Calculated properties

* NbRu intermetallic (#123), P = 6 GPa: PBEsol (remark: without LO-TO splitting) highest-frequency Γ mode without LO–TO splitting 168 cm-1
* stumpflite (PtSb): PET-MAD-S 1.6 (machine-learned potential) V/N 20.9 A^3/atom [observed: volume 20.20 Å³/atom (diffraction)]
* ScInAlN3 (scandium indium aluminum nitride) (#156): AM05 electron band mass 0.46 m_e
* C2 N2 Nb3 V1 (#8), under uniaxial strain of +1% in the [001] direction: PET-OMat-S (machine-learned potential) V/N 10.9 A^3/atom
* Cd2Zn3O5 (R3m): PBE calculated density 5.930 g/cc, ⟨d_NN⟩ 2.028 Å, a 3.381 Å, unit cell dimension c 42.51 Å, average distance from the Cd site to its 4 nearest neighbors 2.193 Å
* 2H-germanium: AM05 C44 43.00 GPa
* Mn2NF (R-3m): LAK (remark: not the ground state) near-Fermi-level density of states (DOS, window half-width ≈ 0.2 eV) 0.718 states/eV per atom, average v_F 2.254 10⁵ m/s, spin polarisation in the vicinity of the Fermi level -24.56 %, maximum atom-resolved spin moment 3.441 Bohr magnetons
* RuCo2PtAl4 intermetallic (#65), (001)-plane biaxial strain: -1.5%: PBEsol calculated band gap E_g 0.00 eV
* W2MoS6 (tungsten molybdenum sulfide) (#156), (0001)-plane biaxial strain: +3%: PBE0@PBE calculated band gap E_g 1.49 eV
* ScBiFe2O6 (scandium bismuth iron oxide) (#146): LDA near-Fermi-level density of states (DOS, window half-width ≈ 0.2 eV) 0.550 states/eV per atom, spin polarisation in the vicinity of the Fermi level -78.51 %, maximum atom-resolved spin moment 3.367 Bohr magnetons
* Mg (C2/m): LDA (remark: doubtful) near-Fermi-level density of states (DOS, window half-width ≈ 0.2 eV) 0.451 states/eV per atom, average v_F 9.101 10⁵ m/s
* Al1 As2 In2 P5 (#160): PET-OMat-S (machine-learned potential) lowest zone-center optical phonon frequency (negative if imaginary) 41.02 cm-1